DFT results

According to DFT (r2SCAN), LaMg2Ga6 (space group Immm) has a modulus of the magnesium nuclear quadrupole coupling e²Qq/h of 3.74 MHz and a highest nuclear quadrupole resonance frequency of magnesium of 1.06 MHz.
At the DFT (r2SCAN) level, tetragonal La2Au3ZnGe4 (space group #115) shows an interband contribution to ε2 at 3 eV of 15 and an interband contribution to ε2 at 5 eV of 6.6.
At the DFT (r2SCAN) level, rhombohedral La3Ni7Ag2 (space group #166) shows a Bader volume averaged over La sites of 20.1 Å3, a Bader volume averaged over Ni sites of 14.6 Å3 and a Bader volume averaged over Ag sites of 17.4 Å3.
At the hybrid DFT (HSE06) level, KCd(NO2)3 (space group R3) shows a theoretical Eg (direct) of 4.14 eV and a theoretical Eg^SOC of 4.14 eV.
According to r²SCAN+U+rVV10, monoclinic NaV2Br6 (space group #12) has a Bader volume averaged over Na sites of 9.6 Å3, a Bader volume averaged over V sites of 11.1 Å3 and a Bader volume averaged over Br sites of 34.9 Å3.
According to DFT (r2SCAN), triclinic Li6Pb2O7 (space group #2) has a hole effective mass along a direction 20° from [10−1] of 2.4 m_0, a hole effective mass along a direction 14° from [111] of 5.4 m_0 and a hole effective mass at 15° from the normal to the ac plane of 17 m_0.
At the DFT (r2SCAN) level, orthorhombic CaSiN2 (space group #64) shows a formation energy of -1.38 eV atom⁻¹.
At the r²SCAN shifted to the HSE06 gap level, tetragonal NaCuC2 (space group #123) shows a refractive index n (λ → ∞) of 2.07, an optical dielectric constant of 4.29, a refractive index at a wavelength of 589 nm of 2.27, a Δn(λ → ∞) of 0.701, an optical anisotropy Δn (589 nm) of 0.907 and a direct absorption edge (α = 1 μm⁻¹) of 2.70 eV.
According to DFT (r2SCAN), cubic Y4AsS3 (space group #221) has a shortest Y–As distance of 2.80 Å and a shortest Y–S distance of 2.80 Å.
At the DFT (r2SCAN) level, cubic SrSiF6 (space group #225) shows a K/μ of 2.64, a longitudinal elastic wave velocity (vl) of 5.63 km/s, a transverse elastic wave velocity vt of 2.82 km/s, an average sound speed v_avg of 3.17 km/s, a Debye characteristic temperature of 365 K and a minimum lattice contribution to the thermal conductivity of 0.94 W/m-K.
At the DFT (r2SCAN) level, Ca2Ni3Ge (space group P63/mmc) shows an interband contribution to ε2 at 3 eV of 9.7 and an interband contribution to ε2 at 5 eV of 5.4.
According to r²SCAN+U, Sr2U2O7 (space group Imma) has a shortest U–O distance of 2.09 Å and a shortest Sr–O distance of 2.42 Å.
According to r²SCAN+rVV10, tetragonal RbGdSe4 (space group #125) has an in-plane (ab) hole effective mass of 0.35 m_0.
At the r²SCAN+rVV10 level, orthorhombic CuGaP2Cl4 (space group #68) shows a modulus of the gallium nuclear quadrupole coupling e²Qq/h of 18.1 MHz, a highest nuclear quadrupole resonance frequency of gallium of 10.3 MHz, an electric field gradient Vzz at P of 3.29 ×10²¹ V/m² and a P-site field-gradient asymmetry parameter of 0.98.
At the r²SCAN+rVV10 level, triclinic C10H13O11Pr (space group #2) shows a hole effective mass along a direction 3° from [10−1] of 5.6 m_0.
At the DFT (r2SCAN) level, monoclinic Y4GeAs2S (space group #10) shows an arsenic 4s band centre (filled states only, Fermi level at zero) of -10.62 eV, a 4p orbital population per As atom (occupied states) of 4.0, an arsenic 4p band centre (filled states only, Fermi level at zero) of -2.52 eV, a 3p orbital population per S atom (occupied states) of 4.8 and a sulfur 3p band centre (filled states only, Fermi level at zero) of -4.42 eV.
According to DFT (r2SCAN), tetragonal V2MnNi9 (space group #123) has a relative change in magnetic moment per unit volumetric strain, (dM/M)/(dV/V) of 0.45 and a bulk modulus of 218 GPa.
At the r²SCAN+rVV10 level, C4H6N2O (space group C2/c) shows a ⟨q_Bader⟩(C) of 0.60 e, a ⟨q_Bader⟩(H) of 0.25 e, a ⟨q_Bader⟩(O) of -1.19 e and a ⟨q_Bader⟩(N) of -1.34 e.
According to r²SCAN+rVV10, C20H20N6NiO10 (space group P-1) has a rate of change of the band gap with pressure of -97.8 meV/GPa, a theoretical volumetric deformation potential of the energy gap of 1.76 eV, a theoretical slope of the minimum direct gap vs. ln(V/V0) of 1.56 eV and a bulk modulus of 18.0 GPa.
At the DFT (r2SCAN) level, Pd2PoO4 (space group I41/a) shows a Bader volume averaged over Pd sites of 14.1 Å3, a Bader volume averaged over Po sites of 14.9 Å3 and a Bader volume averaged over O sites of 10.6 Å3.
At the DFT (r2SCAN) level, monoclinic In3Sn (space group #12) shows a volume-specific absorption cross-section σ_abs/V of a small sphere in H₂O (400–700 nm) of 4.1 μm²/μm³ and a volume-specific absorption cross-section σ_abs/V of a small sphere in H₂O (700–1350 nm) of 1.2 μm²/μm³.
At the DFT (r2SCAN) level, tetragonal UGeSe (space group #139) shows a volume of 22.6 Å³ per atom. In the lab, UGeSe (I4/mmm) shows a volume of 21.87 Å³/atom (diffraction).
At the r²SCAN+rVV10 level, CaBiCuSe3 (space group P21/m) shows a mean energy of the filled selenium 4p states measured from the valence band edge of -3.15 eV.
According to DFT (r2SCAN), orthorhombic V6CrCo (space group #65) has a total magnetic moment per atom of 0.00 μB per atom.